DFT results

We ran MACE-MPA-0 (machine-learned potential) on TiAl3-type VPt$_{3}$ ((100) in-plane biaxial strain of -0.75%) and found that its mean atomic volume is 14.9 Å3/atom. In experiments on unstrained VPt3 (I4/mmm), the volume is 14.36 Å³/atom (diffraction). We ran optB88-vdW on Ca$_{3}$BiClBr$_{2}$ (space group P4/mmm) and found that its mean atomic volume is 32.2 Å3/atom. We ran PET-OMat-S (machine-learned potential) on Mn$_{2}$Co$_{4}$SiGe (space group P4/mmm) and found that its mean atomic volume is 11.5 Å3/atom. We ran MACE-MPA-0 (machine-learned potential) on Mg$_{2}$Zn$_{3}$S$_{2}$O$_{3}$ (space group P1) and found that its mean atomic volume is 15.3 Å3/atom. We ran PET-OMat-S (machine-learned potential) on MoCoGe (space group P6$_{3}$/mmc) (under 6 GPa) and found that its mean atomic volume is 13.0 Å3/atom. When anti-CdI2-type Ti2O (space group P-3m1) (-3% uniaxial strain along [1-100]) is calculated with GFN1-xTB (tight binding), the mean atomic volume is 12.4 Å3/atom. We ran PBEsol on Ir$_{2}$Ni (space group P$\bar{3}$m1) and found that its mean atomic volume is 13.0 Å3/atom. When MgPd$_{2}$Zn (space group P4/mmm) (P4/mmm ordered phase, 33% dissimilar pairs) is calculated with SevenNet-0 (machine-learned potential), the mean atomic volume is 15.4 Å3/atom. When silver thioarsenate (space group Pmn2$_{1}$) is calculated with HSE06, the mean atomic volume is 23.0 Å3/atom. When Ag3AsS4 (Pmn21) is measured, the volume is 22.33 Å³/atom (diffraction). We ran MACE-MPA-0 (machine-learned potential) on ScMo$_{5}$ (space group C2/m) and found that its mean atomic volume is 16.4 Å3/atom. We ran PBEsol on SrVB$_{4}$ (space group P6/mmm) and found that its mean atomic volume is 10.2 Å3/atom. When CS2 (space group Pnma) (at 2 GPa) is calculated with rVV10, the mean atomic volume is 21.7 Å3/atom. When Ga$_{2}$Al$_{6}$P$_{6}$BiSb (space group Cm) (under 0.5 GPa) is calculated with GFN1-xTB (tight binding), the mean atomic volume is 23.4 Å3/atom. We ran HSE06 on Pb$_{5}$Hf$_{3}$Ti$_{2}$O$_{15}$ (space group R3m) and found that its mean atomic volume is 13.5 Å3/atom. We ran PET-OMat-S (machine-learned potential) on CaAgBi (space group P6$_{3}$mc) (under 4 GPa) and found that its mean atomic volume is 25.3 Å3/atom. We ran PET-OMat-S (machine-learned potential) on W$_{3}$Pb (space group Pm$\bar{3}$n) ((111) in-plane biaxial strain of +0.5%) and found that its mean atomic volume is 17.7 Å3/atom. We ran r2SCAN on C15 ZrMo2 (space group Fd-3m) and found that its mean atomic volume is 18.3 Å3/atom. In experiments on it, the volume is 18.15 Å³/atom (diffraction). We ran PET-OMat-S (machine-learned potential) on CaRuC (space group P4/nmm) (under 3 GPa) and found that its mean atomic volume is 17.9 Å3/atom. We ran PBEsol on Ga$_{3}$Al$_{2}$N$_{4}$P (space group R3m) (uniaxially strained by -1.2% along [0001]) and found that its mean atomic volume is 12.4 Å3/atom. We ran rigid-ion Morse (force field) on Ca3GeO5 (space group P-43m) (-0.5% biaxial strain in the (001) plane) and found that its mean atomic volume is 14.8 Å3/atom. We ran PBEsol on IrAsS (space group Pmn2$_{1}$) and found that its mean atomic volume is 16.7 Å3/atom. We ran r2SCAN+rVV10 on C5H4N2O2 (space group P21/m) (at 1 GPa) and found that its mean atomic volume is 8.9 Å3/atom. In experiments on C5H4N2O2 (P21/m) at ambient pressure, the volume is 10.17 Å³/atom (293 K, diffraction). When Co$_{2}$AlSn$_{2}$ (space group P$\bar{3}$m1) ((10$\bar{1}$0) in-plane biaxial strain of +2%) is calculated with HSE06, the mean atomic volume is 15.9 Å3/atom. When Lu4CO3 (space group Cmmm) (-3% biaxial strain in the (001) plane) is calculated with PBEsol, the mean atomic volume is 12.5 Å3/atom.